formula; symmetry; case; functional; remark; result; experiment
BaSrAs₂; #187; -; SevenNet-0 (machine-learned potential); without LO-TO splitting; top zone-centre optical mode 191 cm^-1; -
2H-BaNiO₃; #194; -; r2SCAN; -; "softest optical mode frequency at q = 0 (negative if unstable) 31.79 cm^-1; mean electronic dielectric constant ε_∞ 5.556; static refractive index n(0) averaged over directions 2.357"; -
KRuF₆; #148; -; SevenNet-l3i5 (machine-learned potential); without LO-TO splitting; top zone-centre optical mode 609 cm^-1; -
CsK₃S₂; #115; -; GAM; -; "elastic modulus C13 9.42 GPa; elastic modulus C33 30.83 GPa; elastic modulus C44 3.90 GPa; Hill-averaged Poisson ratio 0.330; longitudinal sound velocity v_l (polycrystalline) 3.327 km/s; polycrystalline transverse sound velocity 1.677 km/s"; -
Zn₂Si₂PAs₃; #5; (001) biaxial strain, ε = +1%; r2SCAN; -; "lattice constant a 12.23 Å; b-axis lattice constant 5.613 Å; unit cell dimension c 5.507 Å; calculated density 4.363 g/cc; ⟨d_NN⟩ 2.339 Å; shortest P–neighbor distance in the first coordination shell 2.284 Å"; -
In3Al3As2Sb4; P3m1; -; PBEsol; -; formation enthalpy -0.13 eV/atom; -
rutile SnO₂; #136; uniaxial strain ε = +2.4% along [001]; r2SCAN; -; average lateral strain -0.824 %; -
Ge₄Sn₃C; #6; -; r2SCAN; -; formation enthalpy 0.34 eV/atom; -
SrCrF₆; #149; -; HSE06; -; mean atomic volume 15.8 Å³/atom; SrCrF6 (R-3m): volume 12.52 Å³/atom (diffraction)
CdHg₃S₂Te₂; #160; -; LDA; -; "elastic modulus C44 11.85 GPa; Hill-averaged Poisson ratio 0.373; longitudinal sound velocity v_l (polycrystalline) 3.109 km/s; polycrystalline transverse sound velocity 1.398 km/s; Debye temperature Θ_D from the average sound velocity 152.7 K"; -
TiNbAl₆; #12; -; AM05; -; mean atomic volume 15.6 Å³/atom; -
V₃W; #63; -; PBEsol; -; mean atomic volume 13.6 Å³/atom; -
spinel Sc₂MgSe₄; -; -; HSE06; -; theoretical direct band gap 2.046 eV; band gap 2.3 eV (powder, optical absorption)
Ta4NbW; Amm2; -; PET-OMAD-S (machine-learned potential); -; incompressibility 184 GPa; -
BaAlIn₃; #107; -; r2SCAN; -; "calculated density 5.962 g/cc; ⟨d_NN⟩ 2.971 Å; lattice constant a 4.911 Å; unit cell dimension c 11.75 Å; mean Al-site bond distance (CN = 5) 2.829 Å"; -
ZrTaSn₂S₈; #12; -; PET-MAD-S 1.6 (machine-learned potential); -; mean atomic volume 23.7 Å³/atom; -